polar corundum FeGaO₃ by r2SCAN+U → highest magnetic moment on any atom 3.93 μB, saturation magnetization 0.00 T, energy of the lowest non-ferromagnetic order relative to the ferromagnetic state -148.2 meV per magnetic atom; vs expt.: FeGaO3 (Pc2_1n, Pna21): ordered moment = 3.9 μB (for Fe, Fe1 site); FeGaO3 (orthorhombic Pc2_1n, Pna21): saturation moment per atom = 0.09 μB (ceramic, 5 K, vibrating sample magnetometry)
NiScSbO₅ in Cc by r2SCAN+U → highest magnetic moment on any atom 1.69 μB, saturation magnetization 0.00 T, energy of the lowest non-ferromagnetic order relative to the ferromagnetic state -1.5 meV per magnetic atom
TlNiInI₆ in P2₁/c by r2SCAN+U → highest magnetic moment on any atom 1.55 μB, saturation magnetization 0.00 T, energy of the lowest non-ferromagnetic order relative to the ferromagnetic state -1 meV per magnetic atom
FeCrS₃ in R3c by r²SCAN → highest magnetic moment on any atom 3.52 μB, saturation magnetization 0.00 T, energy of the lowest non-ferromagnetic order relative to the ferromagnetic state -132 meV per magnetic atom
LiMnAs in P4/nmm by r²SCAN → highest magnetic moment on any atom 3.80 μB, saturation magnetization 0.00 T; vs expt.: ordered moment = 3.72 μB (for Mn, at 1.6 K, by neutron diffraction, on a powder)
AgRuO(PO₄) in Pnma by r2SCAN+rVV10 → highest magnetic moment on any atom 0.74 μB, saturation magnetization 0.00 T, energy of the lowest non-ferromagnetic order relative to the ferromagnetic state -125 meV per magnetic atom
YCoMnO5 in Pbam by r2SCAN+U → highest magnetic moment on any atom 3.21 μB, energy of the lowest non-ferromagnetic order relative to the ferromagnetic state -10 meV per magnetic atom
Al₂VO₄ in R3̄m by r2SCAN+U → highest magnetic moment on any atom 2.15 μB, saturation magnetization 0.00 T, magnitude of the spin polarization at the Fermi level 0.00 %, energy of the lowest non-ferromagnetic order relative to the ferromagnetic state -163 meV per magnetic atom
PuCuHg in P4/mmm by r²SCAN → highest magnetic moment on any atom 5.12 μB, saturation magnetization 0.00 T, magnitude of the spin polarization at the Fermi level 0.00 %, energy of the lowest non-ferromagnetic order relative to the ferromagnetic state -31 meV per magnetic atom
NbRh₃Bi₁₂ in R3̄ by r²SCAN → highest magnetic moment on any atom 1.13 μB, saturation magnetization 0.00 T, magnitude of the spin polarization at the Fermi level 0.00 %, energy of the lowest non-ferromagnetic order relative to the ferromagnetic state -32 meV per magnetic atom
RhOSe in R3̄m by r2SCAN+rVV10 (remark: the magnetic order is undecided) → highest magnetic moment on any atom 0.15 μB, saturation magnetization 0.04 T, magnitude of the spin polarization at the Fermi level 23 %, energy of the lowest non-ferromagnetic order relative to the ferromagnetic state 1 meV per magnetic atom
CuMgOF₂ in Pnnm by r²SCAN (remark: the magnetic order is undecided) → highest magnetic moment on any atom 0.16 μB, saturation magnetization 0.00 T, magnitude of the spin polarization at the Fermi level 99 %, energy of the lowest non-ferromagnetic order relative to the ferromagnetic state 0.0 meV per magnetic atom
delafossite CuFeO₂ in R3̄m by r2SCAN+U+rVV10 → highest magnetic moment on any atom 4.00 μB, saturation magnetization 0.00 T, energy of the lowest non-ferromagnetic order relative to the ferromagnetic state -11 meV per magnetic atom; vs expt.: ordered moment = 4.4 μB (for Fe, by neutron diffraction), saturation moment per atom = 1.25 μB (delafossite, rhombohedral, powder, in a saturating field, 8 K, pulsed-field magnetization)
Li₃MnAl₂NbO₇ in Pca2₁ by r2SCAN+U → highest magnetic moment on any atom 3.73 μB, saturation magnetization 0.00 T, energy of the lowest non-ferromagnetic order relative to the ferromagnetic state -388 meV per magnetic atom
Ni₂Pd₃Cu in P3̄m1 by r²SCAN → highest magnetic moment on any atom 1.06 μB, saturation magnetization 0.37 T, magnitude of the spin polarization at the Fermi level 58 %, energy of the lowest non-ferromagnetic order relative to the ferromagnetic state 11 meV per magnetic atom
Cu₃ZrO₄ in C2/m by r²SCAN → highest magnetic moment on any atom 0.60 μB, saturation magnetization 0.00 T, energy of the lowest non-ferromagnetic order relative to the ferromagnetic state -13 meV per magnetic atom